Simulation summary

According to WC, YPdP (No. 194) has a mean atomic volume of 18.5 Å³ per atom. According to rVV10, BiOF (bismuth oxyfluoride) (No. 156) has a mean atomic volume of 17.0 Å³ per atom. Experimentally, BiOF (P4/nmm) has a volume of 14.66 Å³/atom (diffraction). According to r2SCAN, Ca2Rh3Cu2B4 (Fmmm) has a mean atomic volume of 13.2 Å³ per atom. At the MACE-MPA-0 (machine-learned potential) level, LiSc₂NbO₆ (No. 146) (+4.5% biaxial strain in the (0001) plane) shows a mean atomic volume of 12.8 Å³ per atom. According to PBEsol, B₄AsP₃ (No. 215) has a mean atomic volume of 12.0 Å³ per atom. According to LDA, cubic Na3Sb (Fm-3m) (+0.75% biaxial strain in the (001) plane) has a mean atomic volume of 24.4 Å³ per atom. Measurements on unstrained Na3Sb (P63/mmc) find a volume of 29.48 Å³/atom (diffraction). According to r2SCAN+SOC, MgScCu₄ (No. 216) has a mean atomic volume of 14.3 Å³ per atom. At the PBEsol level, MgScHf (No. 107) shows a mean atomic volume of 22.2 Å³ per atom. At the PBEsol level, SnPbGe₃Si₃ (No. 6) shows a mean atomic volume of 24.8 Å³ per atom. According to MACE-MPA-0 (machine-learned potential), SrAl₂Te₄ (No. 97) has a mean atomic volume of 34.3 Å³ per atom. According to LDA, Y2PdAg (P4/mmm) has a mean atomic volume of 21.1 Å³ per atom. At the r2SCAN level, MnCo₂Zn₄ (No. 166) (remark: doubtful: the cells may differ in a second way, such as a distortion that only some of them made, so their differences needn't come from the stated change) shows a mean atomic volume of 12.9 Å³ per atom.